Simulation summary

formula & symmetry & case & method & remark & result & measured \\
\hline
(101)-oriented GaNb4Sb2 surface & I4/mcm & film thickness 11.2 Å & DFT (r2SCAN) & - & surface energy γ 1.79 J/m2 & - \\
RuTi2 & Cmcm & - & BEEF-vdW & - & computed Eg 0.00 eV & - \\
PtRu & R-3m & - & DFT (PBEsol) & - & mean density of states in a window of roughly ±0.2 eV centred on EF 1.381 states/eV per atom; ⟨vF⟩ 4.391 10⁵ m/s & - \\
K2SeSnTe & P21/m & - & hybrid DFT (HSE06) & - & computed Eg 1.24 eV & - \\
ordered Sr0.5Ca0.5Si0.75Ge0.25N & Pm & - & HSEsol & doubtful: it includes the strain energy of another functional's geometry & formation energy referenced to the P21/m phases of SrCaGe2N2 and SrCaSi2N2 18.62 meV per atom & - \\
InGa2P2Sb & Imm2 & (010) surface, 4.1 Å film & DFT (PBEsol) & - & ionization energy 4.27 eV & - \\
(100)-oriented PtSbSe surface & Pmn21 & film thickness 10.2 Å & SCAN+rVV10 & doubtful: it includes the strain energy of another functional's geometry & surface energy γ 0.87 J/m2 & - \\
ordered MoS0.25Se1.5Te0.25 & P3m1 & Se_i (q = 0) defect, 48-site supercell & sX-LDA & doubtful: the cells may differ in a second way, such as a distortion that only some of them made, so their differences needn't come from the stated change & computed largest energy gap near the Fermi level 0.220 eV; computed energy gap between occupied and unoccupied states 0.220 eV & - \\
Ga2S2Te & I41md & In substituting for Ga, 1 in 12 & DSH & - & computed largest energy gap near the Fermi level 3.465 eV; computed energy gap between occupied and unoccupied states 3.465 eV & - \\
(110)-oriented BGaTa4 surface & P4/mcc & film thickness 8.5 Å & hybrid DFT (HSE06) & - & computed Eg 0.00 eV & - \\
BaAuZn2Ge & I4mm & Cd substituting for Au, 1 in 5 & hybrid DFT (HSE06) & - & substitution energy 0.77 eV & - \\
ordered LaNi2In0.5Ga1.5 & P-4m2 & - & HISS & - & mean density of states in a window of roughly ±0.4 eV centred on EF 0.528 states/eV per atom & - \\
ordered CdSi0.5Ge0.5P0.5As1.5 & P1 & - & DFT (PBEsol) & - & hole eff. mass (directional harmonic avg.) 0.090 m_0; GH 32.61 GPa; E_VRH 84.33 GPa; frequency of the highest optical mode at Γ in the computed cell 437.1 cm^-1; formation energy referenced to the C2 phases of Cd2Si2PAs3 and Cd2Ge2PAs3 -0.121 meV per atom; Poisson's ratio (Hill) 0.293 & - \\
GeNbTi & I4/mmm & - & hybrid DFT (HSE06) & doubtful: it includes the strain energy of another functional's geometry & formation energy per atom -0.61 eV/atom & - \\
(10-11)-oriented Au2Sn3 surface & R-3c & film thickness 11.7 Å & PET-OMat-S (machine-learned potential) & - & surface energy γ 0.37 J/m2 & - \\
Sc3In2Al3N8 & R3m & Cd substituting for In (site 2 of 2), 25% Cd & vdW-DF & doubtful & net μ_spin per cell 0.436 Bohr magnetons; maximum local spin moment 0.370 Bohr magnetons & - \\
BiGaGe2Te5 & R3m & Bi_i (q = 0) defect, 36-site supercell & HSE03 & - & mean density of states in a window of roughly ±0.4 eV centred on EF 0.279 states/eV per atom & - \\
HfIr2Y & P4/mmm & Nb_Hf defect, 1 in every 8 substituted & DFT (r2SCAN) & - & substitution energy 1.55 eV & - \\
ScMnPt2 & I4/mmm & - & DFT (PBEsol) & - & mean density of states in a window of roughly ±0.2 eV centred on EF 0.496 states/eV per atom; ⟨vF⟩ 4.344 10⁵ m/s; degree of spin polarisation around EF -46.22 %; GH 74.92 GPa; E_VRH 196.2 GPa; C11 232.3 GPa & - \\
Al4HfNi2Zn & I4/mmm & Ti_Hf defect, 1 in every 4 substituted & r2SCAN+SOC & - & mean density of states in a window of roughly ±0.4 eV centred on EF 0.377 states/eV per atom & - \\
Cl3Li2Tl & - & (010) slab, around 8 Å in thickness, indices relative to the ordered structure's axes, outermost Tl exchanged for Rb & DFT (r2SCAN) & - & computed Eg 4.76 eV & - \\
(100)-oriented Na2Se4SiZn surface & I-4 & film thickness 16.6 Å & DFT (r2SCAN) & - & computed lowest direct bandgap 2.793 eV & - \\
(101)-oriented O5S2Ti2Y2 surface & I4/mmm & film thickness 3.7 Å & hybrid DFT (HSE06) & - & computed lowest direct bandgap 2.906 eV & bulk O5S2Ti2Y2 (Ruddlesden-Popper type layered perovskite, tetragonal, I4/mmm): band gap = 1.9 eV (powder, UV-vis diffuse reflectance spectroscopy) \\
NbPdS6Ta & Cm & - & TM & - & mean density of states in a window of roughly ±0.4 eV centred on EF 0.144 states/eV per atom & - \\
(010)-oriented InLaO3 surface & P21/m & film thickness 4.1 Å & DFT (r2SCAN) & - & ionization energy 5.56 eV & - \\
(100)-oriented Pd3Pt4Ru surface & I4/mmm & film thickness 3.9 Å & DFT (r2SCAN) & - & surface energy γ 2.07 J/m2 & - \\
Ag2Al4Ni & I4mm & Ni_Ag (q = 0) defect (site 2 of 2), 35-site supercell & DFT (PBEsol) & - & mean density of states in a window of roughly ±0.4 eV centred on EF 0.396 states/eV per atom & - \\
CaFeO6Te & P312 & Ca_i (q = 0) defect, 27-atom cell, chemical potentials of the pure elements & LAK & doubtful: it includes the strain energy of another functional's geometry & formation energy -6.01 eV & - \\
(100)-oriented F6HgNaRb2 surface & I4/m & film thickness 6.1 Å & r2SCAN+SOC & - & mean density of states in a window of roughly ±0.2 eV centred on EF 1.069 states/eV per atom & - \\
GeI4Pb & C2/m & atomically thin sheet, 4L & r2SCAN+rVV10 & - & ⟨dNN⟩ 3.059 Å; separation of the outermost nuclei along the surface normal 24.61 Å; average interlayer distance d 6.968 Å & - \\
TaRhNiCu & I-4m2 & (100) surface, 3.8 Å film & HSE12s & - & vacuum work function 4.93 eV & - \\
Co3Ni2Pt & - & (001) slab, ~10 Å thick, outermost Co replaced by Cu & hybrid DFT (HSE06) & - & computed Eg 0.00 eV & - \\